Calculated properties

Crystal  Space group  Case  Theory  Result  measured
N  C2/c  -2% uniaxial strain along [001]  HSE06+D3(BJ)  calculated minimum vertical band gap 9.676 eV  N2 (Pa-3): optical gap 8.5 eV (film, 6 K, VUV absorption)
trigonal K3ClBr2  P-3m1, #164  -  DD-r²SCANH  calculated minimum vertical band gap 7.797 eV  -
YAgTe2  C2/m  -  r²SCANh  calculated minimum vertical band gap 1.957 eV  -
rhombohedral SnSi3  R-3m, #166  (0001) in-plane biaxial strain of +1.5%  HSE12s  calculated minimum vertical band gap 0.713 eV; E_strained − E_unstrained 5.888 meV atom⁻¹; avg. in-plane stress (+ = tension) 2.626 GPa  -
chalcopyrite BeSiN2  -  -  LMBJ  calculated minimum vertical band gap 5.171 eV  -
rhombohedral Ba3Sc4O9  R-3, #148  (11-20) in-plane biaxial strain of +1.5%  DFT-LDA  calculated minimum vertical band gap 3.454 eV  -
tetragonal AlPO4  I-4, #82  -  HSE06@PBE  calculated minimum vertical band gap 7.657 eV  -
rock salt GaN  -  -  DFT-LDA  calculated minimum vertical band gap 2.893 eV  GaN (P63mc): band gap 3.34 eV
triclinic CdInAlSe3Te  P1, #1  +3.6% strain along the [100] axis, no transverse cell relaxation  HISS  calculated minimum vertical band gap 2.445 eV  -
SrAg6F8  R-3  +3% uniaxial strain along [1-100], other dimensions held  hybrid DFT (HSE06)  calculated minimum vertical band gap 2.489 eV  -
β-InSe  P63/mmc  +1% uniaxial strain along [11-20]  r²SCAN+D3(BJ)  calculated minimum vertical band gap 0.804 eV  InSe (P63/mmc): band gap 1.34 eV (as the energy of the lowest free exciton, at 17 K, by optical absorption, on a single crystal)
Cs2KZrOBr5  I4mm  -  GW (G0W0 from HSE06)  calculated minimum vertical band gap 5.913 eV  -
triclinic Ag2TlBiI4Br2  P1, #1  fixed Na2TlBiI4Br2 cell  optB88-vdW  calculated minimum vertical band gap 2.065 eV  -
Sc3InN4  Pmmm  -  revPBE0  calculated minimum vertical band gap 2.566 eV  -
trigonal SiP  P-3m1, #164  (0001) in-plane biaxial strain of +1%  r²SCAN50  calculated minimum vertical band gap 4.772 eV  unstrained SiP (Cmc21): band gap 1.71 eV
tetragonal Zn2SiO4  I-42m, #121  -  hybrid DFT (HSE06)  calculated minimum vertical band gap 5.156 eV  Zn2SiO4 (willemite, R-3): band gap 5.4 eV